Calculated properties

TiNbCuAl5 in P4/mmm; r2SCAN meta-GGA; atomic volume 15.5 Å³/atom
cubic indium nitride; r2SCAN meta-GGA; atomic volume 15.6 Å³/atom; vs experimental value: InN (P63mc): volume 15.39 Å³/atom (diffraction)
MgY$_4$Zn$_2$Al in R$\bar{3}$m; PET-OMAD-S (machine-learned potential); min. optical phonon freq. at Γ (imag. as negative) 76.11 cm⁻¹
Sc$_2$SbTe in P4/mmm; HSE06 hybrid DFT; electronic density of states near the Fermi level (within about 0.2 eV) 0.326 states/eV per atom; average v$_F$ 7.861 10⁵ m/s
Cu2MnSiSe4 in I-42m, +1.6% biaxial strain in the (001) plane; rMGGAC; magnetic moment per atom 0.62 μB/atom
Ba$_2$Nb$_2$O$_7$ in C2/m, under uniaxial strain of +3% in the [010] direction; MACE-MPA-0 (machine-learned potential); atomic volume 21.3 Å³/atom
CaCN$_2$ (calcium cyanamide) in R$\bar{3}$m; MS2; ΔE$_f$ -0.90 eV/atom; vs experimental value: formation enthalpy -83.8 kcal/mol (298 K)
Ti$_3$Ir$_2$CuGaAl$_2$ in Amm2; GAM; calculated energy band gap 0.00 eV